DFT results

iron tetraboride (FeB4) in P63/mmc by r²SCAN => volume 7.2 Å³ per atom; vs measured: FeB4 (Pnnm): volume = 7.28 Å³/atom (diffraction)
WMoSSe3 in Pmc21, sheet, 1 layer by LDA (remark: doubtful) => E_vac − E_VBM 5.77 eV
(100) Nb4CrN5 surface in I4/m, 13.7 Å film by r²SCAN => near-Fermi-level density of states (DOS, window half-width ≈ 0.2 eV) 0.342 states/eV per atom, spin polarisation of the electronic states near the Fermi level 3.28 %
cubic BaFeO3, Al replacing Fe (Al_{Fe}), 1 in 7 by PBEsol => near-Fermi-level density of states (DOS, window half-width ≈ 0.4 eV) 0.218 states/eV per atom, spin polarisation of the electronic states near the Fermi level -14.45 %, net spin magnetization integrated over the cell 21.8 μB, largest local magnetic moment (spin contribution) 2.765 μB
LaH2Cl, sheet by HSE06 => E_vac − E_VBM 6.65 eV
(100) SrZn2Sn2 surface in P21/m, 14.0 Å film by PET-OMat-S (machine-learned potential) => surface energy σ 0.48 J/m²
RhAsTe in Pca21, (100) surface, 9.2 Å film by r²SCAN => electron affinity χ 4.82 eV
(10-11) Ni2CuAl4 surface in R-3m, 10.4 Å film by r2SCAN-L (remark: doubtful: it includes the strain energy of another functional's geometry) => surface energy σ 1.79 J/m²